formula	space group	measured	functional	bulk modulus [GPa]
CeSiO$_{4}$	I4$_{1}$/amd, #141	bulk modulus 171 GPa (zircon, powder, 300 K, high-pressure synchrotron XRD)	r2SCAN+U	169